Calculated properties

TlAg2RhF8 (space group No. 10) by DFT (r2SCAN) => calculated smallest direct gap 0.45 eV, calculated fundamental gap including spin–orbit effects 0.45 eV
In4GaSn (space group No. 12) by DFT (r2SCAN) => density of states at the Fermi level with spin-orbit coupling 0.42 per eV per atom
Pt6SnTe2 (space group I4mm) by DFT (r2SCAN) => shear modulus of elasticity 32.5 GPa, Young's modulus (Y) 90.8 GPa, lateral contraction ratio ν 0.40, ρ 14.9 g/cm3, bulk modulus under hydrostatic loading 145 GPa, AU 0.15
NaCrSe2 (space group R-3m) by DFT (r2SCAN) => Js 0.42 T; vs experiment: saturation moment per atom = 0.75 μB (single crystal, in a saturating field, 2 K, SQUID magnetometry)
Hf3VIn2C2 (space group No. 156) by DFT (r2SCAN) => density of states at the Fermi level with spin-orbit coupling 0.33 per eV per atom
Co4Ni4Pt5 (space group No. 87) by DFT (r2SCAN) => Co 3d orbital occupancy per atom 7.6, EF-referenced center of mass of the occupied Co 3d partial DOS -2.93 eV, Ni 3d orbital occupancy per atom 8.8, EF-referenced center of mass of the occupied Ni 3d partial DOS -2.19 eV, Pt 5d orbital occupancy per atom 9.0, EF-referenced center of mass of the occupied Pt 5d partial DOS -3.92 eV
Eu3ReO6 (space group P21/c) by DFT (r2SCAN) => magnitude of the Re spin magnetic moment with spin-orbit coupling 1.06 μ_B, total spin magnetization with SOC 21.87 μB per formula unit
Tl2Sb2OF10 (space group No. 13) by DFT (r2SCAN) => volume 16.1 Å³ per atom
TaPd2Pt5 (space group I4/mmm) by DFT (r2SCAN) => EFG tensor eigenvalue Vzz for Ta -6.26 ×10²¹ V/m², η of the EFG at Ta 0.00, magnitude of the Ta quadrupole coupling constant 480 MHz, highest-frequency Ta NQR line 103 MHz, EFG tensor eigenvalue Vzz for Pd 1.49 ×10²¹ V/m², η of the EFG at Pd 0.00
TlSrVS4 (space group No. 11) by r²SCAN+rVV10 => elastic modulus c46 -1.3 GPa
Rb4MnBr6 (space group No. 167) by r²SCAN+U+rVV10 => volume 35.0 Å³ per atom
ScZrInGa (space group P4mm) by DFT (r2SCAN) => imaginary part of the interband dielectric function at 0.5 eV 48, imaginary part of the interband dielectric function at 0.75 eV 34, imaginary part of the interband dielectric function at 1 eV 26, imaginary part of the interband dielectric function at 1.25 eV 21, imaginary part of the interband dielectric function at 1.5 eV 18, imaginary part of the interband dielectric function at 2 eV 19
SrSc(BO3)2 (space group R-3) by DFT (r2SCAN) => EFG tensor eigenvalue Vzz for Sr -1.18 ×10²¹ V/m², η of the EFG at Sr 0.00, magnitude of the Sr quadrupole coupling constant 8.67 MHz, highest-frequency Sr NQR line 1.45 MHz, EFG tensor eigenvalue Vzz for Sc -0.87 ×10²¹ V/m², η of the EFG at Sc 0.00
NaAg2Cl4 (space group No. 74) by r²SCAN+rVV10 => avg. Bader vol. (Na) 8.6 Å3, avg. Bader vol. (Ag) 17.9 Å3, avg. Bader vol. (Cl) 26.9 Å3
NaCeIn2I6 (space group No. 146) by r²SCAN+U shifted to the HSE06 gap => ordinary refractive index at 589 nm 2.07, n (E ∥ c, λ = 589 nm) 2.03
C8H10CoN4O6S2 (space group No. 2) by r²SCAN+rVV10 => volume 9.7 Å³ per atom; vs experiment: volume = 10.07 Å³/atom (300 K, diffraction)